Calculated properties

Within r2SCAN+rVV10, RbCl in Pm-3m is found to have a volume of 29.4 Å³/atom. In experiments on RbCl (Fm-3m), the volume is 35.60 Å³/atom (diffraction).

monoclinic SrAlSiN₃ in Cc, no. 9 was studied in r²SCAN, where its volume equals 12.2 Å³/atom.

Within r²SCAN, trigonal Ac₂O₂Te in P3̄m1, no. 164 is found to have a density ρ of 8.12 g/cm^3, an energy above the convex hull of competing phases of 119 meV per atom and an energy of cohesion of 6.16 eV atom⁻¹.

trigonal RbCdP₇ in P321, no. 150 was studied in r²SCAN, where its volume equals 28.7 Å³/atom.

Within r2SCAN+D4, tetragonal AsTeO₄F in P4/n, no. 85 is found to have a density ρ of 4.70 g/cm^3 and an energy above the convex hull of competing phases of -15 meV per atom.

ThMnCoSi2 in I4/mmm was studied in r²SCAN, where its net magnetization equals 0.16 μB per atom.

Within GGA-PBE, tetragonal Y₃MgH₅ in P4/nmm, no. 129 is found to have a net magnetization of 0.00 μB per atom.

tetragonal TlCu₄S₃ in P4/mmm, no. 123 was studied in r²SCAN, where its volume equals 17.5 Å³/atom.